ErPt3Al5 (Pnma): theory against experiment

Volume. Calculations give 16.86 Å³/atom with r2SCAN meta-GGA. In the lab it is 16.74 Å³/atom (293 K, diffraction).